DFT results

HSE06@PBE gives Rb2AgSb (Cmcm, no. 63) (+1.6% isotropic strain within the (100) plane) a theoretical direct gap Eg,dir of 1.845 eV.

LDA predicts that GeSi2N4 (Cc, no. 9) (ε_[010] = -0.5%, uniaxial) has a theoretical direct gap Eg,dir of 3.418 eV.

B3PW91 gives wurtzite lithium bromide (P63mc, no. 186) (ε_[1-100] = -4.5%, uniaxial) a theoretical direct gap Eg,dir of 6.580 eV. Experimentally, unstrained LiBr (Fm-3m) has an optical gap of 7.2 eV (lowest absorption peak).

PBEsol gives LiCl (P63mc) a theoretical direct gap Eg,dir of 5.850 eV. In the lab, LiCl (Fm-3m) shows a band gap of 9.4 eV.